[r2SCAN meta-GGA] NiPdInSb (P3m1): cell volume per atom = 18.6 A^3/atom
[r²SCAN+D4] 1T-hafnium ditelluride (P-3m1): ρ_calc = 7.62 g/cc, density of states at the Fermi level = 0.097 per eV per atom
[r²SCAN+rVV10] Sr2ScSbO6 (Fm-3m): magnetization M = 0.00 Bohr magnetons per atom
[r2SCAN meta-GGA] OsSiS (Pmn21): cell volume per atom = 15.3 A^3/atom
[PET-OMAD, Reuss's bound at 300 K (on a structure that the potential relaxed and DFT didn't)] Ti6SbTe (Pm-3): MLFF Reuss bound on the bulk modulus at T = 300 K = 109 GPa
[r²SCAN+rVV10] Cs2HgS2 (Pbam): cell volume per atom = 36.3 A^3/atom
[linear response in PBEsol] SrAu2GaSi (P4/nmm): total EPC strength = 0.59
[r2SCAN meta-GGA] PtBeZn (P4/nmm): ρ_calc = 12.07 g/cc, atomisation energy per atom = 4.15 eV atom⁻¹, density of states at the Fermi level = 0.35 per eV per atom
[r2SCAN meta-GGA] Y2TcH6 (Fm-3m), non-spin-polarized: ΔEf = -0.61 eV atom⁻¹
[DFT-LDA] Ni3Pd3Ge2Si (P-62m): cell volume per atom = 12.5 A^3/atom
[PBE0] Zn4TiSnO8 (Pmc21): magnetization M = 0.00 Bohr magnetons per atom
[DFT (PBEsol)] BaPdBi (P-6m2): electron-phonon resistivity at 300 K = 59.1 micro-ohm cm
[r2SCAN meta-GGA] Mg3Ga2Al4 (P-62m): ρ_calc = 3.19 g/cc, signed distance to the hull of all other phases (positive above) = 25 meV/atom, atomisation energy per atom = 2.86 eV atom⁻¹, density of states at the Fermi level = 0.29 per eV per atom
[r2SCAN meta-GGA] Sr2C7P (P-1): cell volume per atom = 15.5 A^3/atom
[r²SCAN+rVV10] NaSn2F5 (Ccce): cell volume per atom = 15.7 A^3/atom; vs measured: NaSn2F5 (P42/nbc): volume 17.40 Å³/atom (diffraction)
[r2SCAN meta-GGA] Mg2MnGa3 (Cmcm): computed Eg = 0.00 eV
[Boltzmann equation in PET-MAD, on a structure that the potential relaxed and DFT didn't] Ba3GaN3 (P63/m), temperature: 300: relative coherence contribution to the lattice thermal conductivity at 300 K (BTE, machine-learned potential) = 9 %, Γ_4ph/Γ_total of heat-carrying modes (300 K, BTE, ML potential) = 10 %, thermal-conductivity-weighted median phonon mean free path at 300 K from the BTE with a machine-learning interatomic potential = 22.1 nm
[r2SCAN meta-GGA] Cu2Si9P5 (Pmm2): magnetization M = 0.00 Bohr magnetons per atom
[r²SCAN+rVV10] LiLaI2 (P-3m1): lowest plasma frequency ωp along any direction = 0.72 eV, ħω_p (largest principal component) = 3.01 eV, vF (rms) = 4.91 10⁵ m/s, electron mean free path–resistivity product λρ_0 = 40.9 10⁻¹⁶ Ω m², ρλ along the best axis = 28.1 10⁻¹⁶ Ω m², highest ρλ among the transport axes = 461.8 10⁻¹⁶ Ω m²
[r²SCAN+rVV10] Ag2PtBr6 (P-3): ΔEf = -0.39 eV atom⁻¹; vs measured: Ag2PtBr6 (phase not stated): formation enthalpy -398 kJ/mol, or -0.458 eV/atom (single crystal, 298 K)
[r²SCAN, Reuss's bound at 300 K] melilite-type strontium magnesium disilicate: r2SCAN Reuss-averaged bulk modulus at 300 K = 90.3 GPa; vs measured: bulk modulus 107 GPa (high-pressure synchrotron X-ray diffraction)
[r2SCAN meta-GGA] AcAlS3 (P63/mmc): ΔEf = -1.79 eV atom⁻¹
[r²SCAN+rVV10] CsBaBi (P63/mmc): ρ_calc = 6.15 g/cc, signed distance to the hull of all other phases (positive above) = -43 meV/atom, atomisation energy per atom = 2.79 eV atom⁻¹
[r2SCAN meta-GGA] C15 LuCo2: ρ_calc = 11.09 g/cc, signed distance to the hull of all other phases (positive above) = -26 meV/atom, atomisation energy per atom = 4.79 eV atom⁻¹, density of states at the Fermi level = 1.10 per eV per atom